* monoclinic CdCaCl$_{4}$ (C2/m, #12): PET-OMat-S+D3(BJ) (machine-learned potential) heat of formation -2.01 eV atom⁻¹
* rhombohedral TiZr$_{2}$S$_{3}$Se$_{3}$ (R3, #146): LDA (remark: doubtful: it includes the strain energy of another functional's geometry) heat of formation -1.52 eV atom⁻¹
* orthorhombic Ta$_{3}$N$_{5}$ (Cmcm, #63): optB88-vdW (remark: doubtful: it includes the strain energy of another functional's geometry) heat of formation -1.48 eV atom⁻¹ [measured: formation enthalpy -849.8 kJ/mol (powder, high-temperature oxide melt drop solution calorimetry)]
* PtPdBr$_{4}$, nanosheet: LDA (remark: doubtful: it includes the strain energy of another functional's geometry) heat of formation -0.46 eV atom⁻¹
* HfTiN2 (P4/mmm): PBE (remark: doubtful: it includes the strain energy of another functional's geometry) heat of formation -1.77 eV atom⁻¹
* monoclinic Al$_{3}$Ga$_{2}$InSb$_{6}$ (C2, #5): r²SCAN (remark: doubtful: it includes the strain energy of another functional's geometry) heat of formation -0.23 eV atom⁻¹
* monoclinic Ga$_{2}$BP$_{3}$ (Pm, #6): PW91 (remark: doubtful: it includes the strain energy of another functional's geometry) heat of formation -0.22 eV atom⁻¹
* TaMnSi4 (C2/m): PBEsol (remark: doubtful: it includes the strain energy of another functional's geometry) heat of formation -0.38 eV atom⁻¹
* monoclinic Ga$_{2}$InAl$_{5}$P$_{2}$As$_{6}$ (Pm, #6): PET-OMat-S (machine-learned potential) heat of formation -0.43 eV atom⁻¹
* rhombohedral In$_{2}$SeS (R3m, #160): SevenNet-l3i5+D3(BJ) (machine-learned potential) heat of formation -0.54 eV atom⁻¹
* orthorhombic NbZr$_{4}$C$_{3}$N$_{2}$ (Imm2, #44): r²SCAN (remark: doubtful) heat of formation -1.38 eV atom⁻¹
* tetragonal PtLaGe (I4$_{1}$md, #109): SevenNet-l3i5 (machine-learned potential) heat of formation -1.13 eV atom⁻¹